{"compound": "Pd", "experiment": "bulk modulus = 189 GPa (fcc)", "method": "vdW-DF2", "bulk modulus [GPa]": 118}
{"compound": "rhombohedral KBO2", "space_group": "#167", "experiment": "formation enthalpy = -981.6 kJ/mol, or -2.543 eV/atom (298.15 K)", "method": "r²SCANh", "energy of formation [eV/atom]": -2.48}
{"compound": "tetragonal MnSn2", "space_group": "#140", "experiment": "a = 6.659, c = 5.447 Å (C16)", "method": "SCAN", "lattice constant a [Å]": 6.713, "lattice constant c [Å]": 5.536}
{"compound": "Ca3Ga3TaSi2O14", "space_group": "P321", "experiment": "static permittivity = 21.62 (along c, 295 K, free)", "method": "DFT-r2SCAN", "static permittivity": 23.7}